RbUCuS3 (Cmcm)
functional: hybrid DFT (HSE06)
maximum site-projected spin moment: 1.864 μB

Pt5Cu4 (P1), gold substituting for copper (site 1 of 4), 1 in 16
functional: hybrid DFT (HSE06)
remark: doubtful: it includes the strain energy of another functional's geometry
substitution energy: 0.39 eV

BaMgAsF (P4/nmm)
functional: hybrid DFT (HSE06)
calculated band-gap energy: 2.19 eV

In2GaAl2BAs6 (Cm)
functional: DFT (r2SCAN)
directionally averaged hole effective mass (harmonic mean): 0.106 mₑ
E_mix (ref. Ga3Al2BAs6 and In3Al2BAs6, both Cm): -12.23 meV atom⁻¹

CdHg5O6 (P-1)
functional: SevenNet-0+D3(BJ) (machine-learned potential)
E_f: -0.48 eV/atom

Ba6Au3AsP2 (Immm)
functional: rSCAN
remark: doubtful: it includes the strain energy of another functional's geometry
E_f: -1.06 eV/atom

1T-titanium(IV) telluride, isolated sheet, 2 layers
functional: r²SCAN+D3(BJ)
work function: 4.96 eV
lab value: TiTe2 (1T-CdI2 type, P-3m1): work function 5.5 eV ((001) face, very-low-energy electron diffraction)

KLaFe2O6 (P4/mmm), neutral potassium vacancy, 40-atom cell
functional: hybrid DFT (HSE06)
N(E) within ~0.4 eV of E_F: 0.083 states/eV per atom
spin polarization near the Fermi level: 96.90 %
total spin magnetic moment of the cell: 31 μB
maximum site-projected spin moment: 3.545 μB